Within optB86b-vdW, HoVO4 (space group I41/amd) is found to have a volume of 13.2 Å³/atom. When it is measured, the volume is 13.30 Å³/atom (diffraction).
rock-salt europium telluride (space group Fm-3m) was studied in DFT (r2SCAN), where its elastic constant C33 equals 93.7 GPa, its elastic constant C44 equals 17.2 GPa and its elastic constant C66 equals 17.2 GPa. Experiment gives it a C44 of 16.3 GPa (single crystal, 77.6 K, ultrasonic velocities).